PET-OMat-S (machine-learned potential) predicts that Ru2IrNi [P-6m2, no. 187] has a shear modulus (Hill average) of 128.5 GPa, a Young's modulus (Hill average) of 333.7 GPa, an elastic constant C11 of 476.3 GPa, an elastic constant C12 of 181.5 GPa, an elastic constant C13 of 172.9 GPa and an elastic constant C33 of 474.3 GPa.
EAM (force field) gives Co [Fm-3m] a shear modulus (Hill average) of 59.92 GPa, a Young's modulus (Hill average) of 161.5 GPa, an elastic constant C11 of 213.5 GPa, an elastic constant C12 of 157.5 GPa, an elastic constant C44 of 99.09 GPa and a Poisson's ratio (Hill average) of 0.347. In experiments on it, the Young's modulus is 199.7 GPa (β (fcc), 298 K), the C11 is 225 GPa (298 K), the C12 is 160 GPa (298 K), the C44 is 92 GPa (298 K) and the Poisson's ratio is 0.337 (β (fcc), 298 K). In experiments on Co (P63/mmc), the shear modulus is 75 GPa.